DFT results

HfVSiGe (space group Pmm2, #25)
functional: DFT (PBEsol)
density of states within about 0.4 eV of the Fermi level: 0.782 states/eV per atom

VSnS<sub>4</sub> (space group P-3m1, #164)
functional: DFT-LDA
density of states within about 0.4 eV of the Fermi level: 0.457 states/eV per atom
spin polarisation near the Fermi level: 54.06 %
largest spin moment on one atom: 0.965 μB

AgPt (space group P4/mmm, #123), 1:1 superlattice
functional: DFT (PBE)
remark: doubtful
density of states within about 0.4 eV of the Fermi level: 0.703 states/eV per atom

fcc Co
functional: r2SCAN meta-GGA
density of states within about 0.4 eV of the Fermi level: 0.736 states/eV per atom
spin polarisation near the Fermi level: -65.40 %
largest spin moment on one atom: 1.944 μB
expt.: Co (cubic close-packed (fcc), nanocrystalline, Fm-3m): ordered moment = 1.8 μB (film, 21.6 nm, for Co, 300 K, SQUID magnetometry)

CuRuRhNiAl<sub>4</sub> (space group Pm, #6), 2:2 superlattice
functional: SCAN
density of states within about 0.4 eV of the Fermi level: 0.324 states/eV per atom

Mn<sub>2</sub>NiCuBiSb (space group Pmm2, #25), 1:1 superlattice
functional: DFT (PBEsol)
density of states within about 0.4 eV of the Fermi level: 0.371 states/eV per atom
spin polarisation near the Fermi level: -2.83 %
largest spin moment on one atom: 3.872 μB

Ir2Au3 (space group Immm)
functional: DFT (PBEsol)
density of states within about 0.4 eV of the Fermi level: 1.148 states/eV per atom

rock-salt HfN (space group Fm-3m)
functional: WC
density of states within about 0.4 eV of the Fermi level: 0.288 states/eV per atom

AlVSe2S2 (space group Pm), 1 + 1 superlattice
functional: DFT-LDA
density of states within about 0.4 eV of the Fermi level: 0.485 states/eV per atom
largest spin moment on one atom: 0.000 μB

Fe<sub>2</sub>PtNi (space group P4/mmm, #123)
functional: WC
density of states within about 0.4 eV of the Fermi level: 0.843 states/eV per atom
spin polarisation near the Fermi level: -18.35 %
largest spin moment on one atom: 2.729 μB

MnFeCo<sub>2</sub>Pt<sub>2</sub>Ni<sub>2</sub> (space group P4/mmm, #123), 2:2 superlattice
functional: DFT (PBE)
density of states within about 0.4 eV of the Fermi level: 0.952 states/eV per atom
spin polarisation near the Fermi level: -22.15 %
largest spin moment on one atom: 3.232 μB

Li<sub>2</sub>Mg<sub>2</sub>BiAs (space group P2<sub>1</sub>/m, #11), 2:2 superlattice
functional: r2SCAN+rVV10
density of states within about 0.4 eV of the Fermi level: 0.107 states/eV per atom